formula, symmetry, case, experimental value, functional, remark, result
K2CaSn2S4, C2/m, +1.2% biaxial strain in the (100) plane, -, r²SCAN, -, theoretical minimum direct band gap 1.418 eV
BiSb₃Nb₄O₁₆, No. 1, -, -, HSE, doubtful: it includes the strain energy of another functional's geometry, formation energy referenced to the P1̄ phases of BiNbO₄ and SbNbO₄ -2.514 meV/atom
Mg₃ZnSe₃Te, No. 6, -, -, r²SCAN, without LO-TO splitting, maximum zone-center phonon frequency (no LO-TO splitting) 297 cm-1
Ga₆P₂AsSb₃, No. 156, -, -, HISS+SOC, -, theoretical band gap 0.21 eV
BaPt₂Zn₂, No. 139, +3.38% shear strain between [100] and [001], -, r²SCAN, without LO-TO splitting, maximum zone-center phonon frequency (no LO-TO splitting) 171 cm-1
GeSe, R-3m, -, GeSe (Pnma): volume = 22.57 Å³/atom (diffraction), rVV10, -, mean atomic volume 25.3 Å³/atom
MgTa2O6, P42/mnm, -, volume = 11.38 Å³/atom (diffraction), rMS-RPBEl, -, mean atomic volume 11.7 Å³/atom
Pb₂Cd₂S₃Te, No. 6, +3% uniaxial strain along [010], -, GGA-PBEsol, without LO-TO splitting, maximum zone-center phonon frequency (no LO-TO splitting) 289 cm-1
ordered Mg₀.₅Zn₀.₅O, No. 141, at 5 GPa, "Mg0.5Zn0.5O (alloy, P63mc): band gap = 4.5 eV (film)", TPSSh, -, theoretical band gap 3.08 eV
CdSnSiO₅, No. 15, -, -, GGA-PBEsol, -, mean atomic volume 12.2 Å³/atom
Sr₃Se₂Te, No. 164, -, -, DFT-LDA, -, electron effective mass m* 0.35 m0
A-Gd₂O₃, -, +2.25% shear strain between [1-100] and [0001], unstrained Gd2O3 (Ia-3): band gap = 5.5 eV, GGA-PBEsol, -, theoretical band gap 2.97 eV
Mo₃Al₂Cu₃, No. 115, -, -, PET-OMat-S (machine-learned potential), -, softest optical mode frequency at q = 0 (negative if unstable) 89.29 cm-1
Ni₂CuAg₅, No. 10, -, -, PET-OMat-S (machine-learned potential), -, vt (polycrystal) 1.877 km s⁻¹; θD from elastic constants 253.5 K
WIn2AsO8, Cmmm, on the lattice of WIn2SbO8, -, r²SCAN, without LO-TO splitting, maximum zone-center phonon frequency (no LO-TO splitting) 790 cm-1
CaSnTe₂, No. 166, -, -, HLE17, -, electron effective mass m* 0.27 m0
cubic ZnS, -, +1% biaxial strain in the (111) plane, unstrained ZnS (F-43m): volume = 19.09 Å³/atom (diffraction), PBEsol+D3, -, mean atomic volume 18.9 Å³/atom
Zn₆TiO₈, No. 225, -, -, GGA-PBEsol, -, total (electronic + ionic) dielectric constant 30.2
VCr₂, No. 12, -, -, GGA-PBEsol, without LO-TO splitting, maximum zone-center phonon frequency (no LO-TO splitting) 339 cm-1
alpha-V₂O₅, No. 59, -, "smallest direct gap = 2.3 eV (powder, diffuse reflectance)", rVV10, -, theoretical minimum direct band gap 2.000 eV
ordered Sr₀.₂Ca₀.₈O, No. 12, -0.8% biaxial strain in the (001) plane, -, HSE, -, theoretical minimum direct band gap 5.449 eV
LiCuSe, F-43m, -, -, GGA-PBEsol, -, mh* (harmonic average over directions) 0.222 m0; Hill shear modulus 33.68 GPa; VRH-averaged elastic modulus E 86.11 GPa; elastic modulus C11 98.27 GPa; elastic modulus C12 48.10 GPa
Ir₃ZnGa₂, No. 123, -, -, r²SCAN, -, softest optical mode frequency at q = 0 (negative if unstable) 67.30 cm-1
GaAlS2Se, Cm, "+2.4% uniaxial strain along [010], other dimensions held", -, evGW@r2SCAN, -, theoretical band gap 3.78 eV